Simulation summary

We ran PBEsol+U on Mg2NiO3 (space group Immm) (-1.5% uniaxial strain along [100]) and found that its magnetic moment per atom is 0.00 μB per atom.

When Cu2MnSbS4 (space group I-42m) is calculated with r2SCAN meta-GGA, the magnetic moment per atom is 0.52 μB per atom.

When SrNi2F6 (space group P-31m) is calculated with DFT-LDA, the magnetic moment per atom is 0.44 μB per atom.

We ran SCAN+rVV10 on Sc2TiAl (space group Fm-3m) and found that its magnetic moment per atom is 0.89 μB per atom.

We ran MS0 on MnBeZn2O4 (space group I-42m) (on the lattice of MgBeZn2O4) and found that its magnetic moment per atom is 0.62 μB per atom.

When CrGa2S4 (space group P-3m1) (+1.5% biaxial strain in the (0001) plane, other dimensions held) is calculated with HSE06 hybrid DFT, the magnetic moment per atom is 0.57 μB per atom.

When Ba2FeO2F2 (space group I4/mmm) is calculated with DFT (PBEsol), the magnetic moment per atom is 0.46 μB per atom.

We ran LDA (VWN) on VSTe (space group P-6m2) and found that its magnetic moment per atom is 0.18 μB per atom.

We ran HSE06 hybrid DFT on Mn3ZnC (space group Pm-3m) (+1.2% biaxial strain in the (110) plane) and found that its magnetic moment per atom is 2.21 μB per atom. In experiments on unstrained Mn3ZnC (perovskite, Pm-3m), the saturation moment per atom is 0.948 μB (ferromagnetic, per Mn atom).

We ran TPSS on Ca2NiPd (space group Fm-3m) (on the lattice of Ca2PtPd) (remark: doubtful) and found that its magnetic moment per atom is 0.00 μB per atom.

When Mo2ZrS3Te3 (space group P3m1) (on the lattice of Hf2ZrS3Te3) is calculated with rVV10, the magnetic moment per atom is 0.24 μB per atom.

When MoFe2ScN (space group P4/mmm) is calculated with r2SCAN meta-GGA (remark: not the ground state), the magnetic moment per atom is 0.85 μB per atom.

When MoVSe4 (space group P-6m2) is calculated with HSE06 hybrid DFT, the magnetic moment per atom is 0.17 μB per atom.

When MnS2 (space group R-3m) is calculated with rVV10, the magnetic moment per atom is 0.98 μB per atom.

We ran DFT (PBEsol) on L12-ordered PtFe3 and found that its magnetic moment per atom is 2.04 μB per atom. Measurements on it find a saturation moment per atom of 2.2 μB (Cu3Au (L1_2) type, ordered, extrapolated to 0 K, magnetization).

We ran DFT (PBEsol) on Ca2ZrMnO6 (space group Fm-3m) (on the lattice of Sr2ZrMnO6) and found that its magnetic moment per atom is 0.30 μB per atom.

We ran HISS on MgSc3Co2 (space group P4/mmm) and found that its magnetic moment per atom is 0.18 μB per atom.

We ran PBEsol+SOC on Zr5Cr (space group Cmmm) and found that its magnetic moment per atom is 0.26 μB per atom.

When Fe3Al2Pb (space group P-6m2) is calculated with BEEF-vdW, the magnetic moment per atom is 0.91 μB per atom.

We ran HSE06 hybrid DFT on ZrWCoSi2 (space group F222) and found that its magnetic moment per atom is 0.56 μB per atom.

We ran GAM on Sr2LaRuO6 (space group R-3) (remark: not the ground state) and found that its magnetic moment per atom is 0.30 μB per atom.

When Ta3Ti2CN4 (space group P3m1) is calculated with DFT-LDA, the magnetic moment per atom is 0.00 μB per atom.

When Nb4Rh4Bi3Sb (space group P-43m) is calculated with optB88-vdW, the magnetic moment per atom is 0.00 μB per atom.

When VS2 (space group R-3m) is calculated with r2SCAN+D3(BJ)-ATM, the magnetic moment per atom is 0.32 μB per atom.

We ran CAM-B3LYP on Cd3Mn2SeTe4 (space group I-4m2) (remark: not the ground state) and found that its magnetic moment per atom is 1.00 μB per atom.

We ran r2SCAN+rVV10 on CoNi5 (space group Cmmm) and found that its magnetic moment per atom is 0.93 μB per atom.

We ran HSE06 hybrid DFT on Co2NiGa (space group F-43m) and found that its magnetic moment per atom is 1.07 μB per atom.

When Cr3Co4Ge2 (space group P-3m1) is calculated with r2SCAN meta-GGA, the magnetic moment per atom is 0.99 μB per atom.

When Fe3CoNi2Zn2N2 (space group Fmmm) is calculated with r2SCAN meta-GGA, the magnetic moment per atom is 0.91 μB per atom.

When Sr2CrNbO6 (space group C2/m) (+2% uniaxial strain along [010]) is calculated with DFT (PBEsol) (remark: not the ground state), the magnetic moment per atom is 0.30 μB per atom.

When Mn2PtGe (space group P4/mmm) is calculated with optB86b-vdW+SOC, the magnetic moment per atom is 1.53 μB per atom.

We ran PBEsol+SOC on L10 FeCo (space group P4/mmm) and found that its magnetic moment per atom is 2.25 μB per atom. When Fe0.5Co0.5 (Pm-3m) is measured, the saturation moment per atom is 2.42 μB (magnetization).